Simulation summary

When Ni3Rh13 [Amm2] is calculated with DFT-r2SCAN, the shear modulus is 137 GPa and the Young's modulus is 350 GPa.

When K3NaFe2O8 [P-3m1] is calculated with r²SCAN+U, the shear modulus is 20 GPa and the Young's modulus is 51 GPa.

When Sc3AlO6 [R-3] is calculated with DFT-PBEsol, the shear modulus is 90 GPa and the Young's modulus is 234 GPa.

We ran r²SCAN+U on wolframite NiWO4 and found that its shear modulus is 75 GPa and its Young's modulus is 196 GPa.

When Mn5Ga6 [C2/m] is calculated with DFT-r2SCAN, the shear modulus is 48 GPa and the Young's modulus is 121 GPa.

We ran DFT-r2SCAN on Sc9Ga3O2 [P-3m1] and found that its shear modulus is 58.6 GPa and its Young's modulus is 146 GPa.

We ran DFT-r2SCAN on Li4Sr3Ge2N6 [C2/m] and found that its shear modulus is 59 GPa and its Young's modulus is 146 GPa.

When Y3InO6 [Ia-3] is calculated with DFT-r2SCAN, the shear modulus is 60 GPa and the Young's modulus is 159 GPa.

We ran DFT-r2SCAN on Sr2SF2 [P-3m1] and found that its shear modulus is 35 GPa and its Young's modulus is 87 GPa.

When K2Cu(CO3)2 [Fdd2] is calculated with r²SCAN+U, the shear modulus is 15 GPa and the Young's modulus is 40 GPa.

We ran DFT-r2SCAN on Rh4InAs3 [Imm2] and found that its shear modulus is 65 GPa and its Young's modulus is 173.1 GPa.

When TiV2O4 [Fd-3m] is calculated with r²SCAN+U, the shear modulus is 68 GPa and the Young's modulus is 181 GPa.

When Li2SrSiSe4 [I-42m] is calculated with DFT-r2SCAN, the shear modulus is 22 GPa and the Young's modulus is 55 GPa.

We ran r²SCAN+rVV10 on Ba3CaP2Cl2 [Cm] and found that its shear modulus is 17 GPa and its Young's modulus is 42 GPa.

We ran DFT-r2SCAN on Cr9CoB6 [I4/m] and found that its shear modulus is 192.3 GPa and its Young's modulus is 439 GPa.

We ran DFT-r2SCAN on KRuO4 [I41/a] and found that its shear modulus is 12 GPa and its Young's modulus is 31 GPa.

We ran DFT-r2SCAN on FeB [Cmcm] and found that its shear modulus is 180 GPa and its Young's modulus is 437 GPa. In experiments on FeB (Pnma), the Young's modulus is 350 GPa.

When ZnAlSbTe [Pmn21] is calculated with DFT-r2SCAN, the shear modulus is 28 GPa and the Young's modulus is 72 GPa.

When Co3Ir7 [C2/m] is calculated with DFT-r2SCAN, the shear modulus is 173 GPa and the Young's modulus is 436 GPa.

We ran r²SCAN+rVV10 on PtSnSi [P4/nmm] and found that its shear modulus is 27 GPa and its Young's modulus is 77 GPa.

We ran DFT-r2SCAN on Co2Ni6Cu3 [R-3m] and found that its shear modulus is 89 GPa and its Young's modulus is 234 GPa.

We ran DFT-r2SCAN on MgRhSb [F-43m] and found that its shear modulus is 38 GPa and its Young's modulus is 101 GPa.

When Fe3GaSi2 [P212121] is calculated with DFT-r2SCAN, the shear modulus is 106 GPa and the Young's modulus is 263 GPa.

We ran DFT-r2SCAN on V2Cr2C3 [Cmcm] and found that its shear modulus is 145 GPa and its Young's modulus is 364 GPa.

When chalcopyrite LiInS2 (spin polarisation off) is calculated with r²SCAN+rVV10, the shear modulus is 17.5 GPa and the Young's modulus is 46.1 GPa.

When Ga2AlTe3 [C2/m] is calculated with r²SCAN+rVV10, the shear modulus is 14 GPa and the Young's modulus is 34 GPa.

We ran DFT-r2SCAN on Mn2ZnN [Cmcm] and found that its shear modulus is 76 GPa and its Young's modulus is 183 GPa.

When MnPt7 [Fm-3m] is calculated with DFT-r2SCAN, the shear modulus is 71 GPa and the Young's modulus is 194 GPa.

We ran DFT-r2SCAN on CaCu3Ni4O12 [Im-3] and found that its shear modulus is 103 GPa and its Young's modulus is 267 GPa.

When Ni3In2S2 [R-3m] is calculated with DFT-r2SCAN, the shear modulus is 41 GPa and the Young's modulus is 105 GPa.

We ran DFT-r2SCAN on V12Al3C8 [P63/mcm] and found that its shear modulus is 160 GPa and its Young's modulus is 383 GPa.

We ran DFT-r2SCAN on In3AlN4 [Cm] and found that its shear modulus is 68 GPa and its Young's modulus is 177 GPa.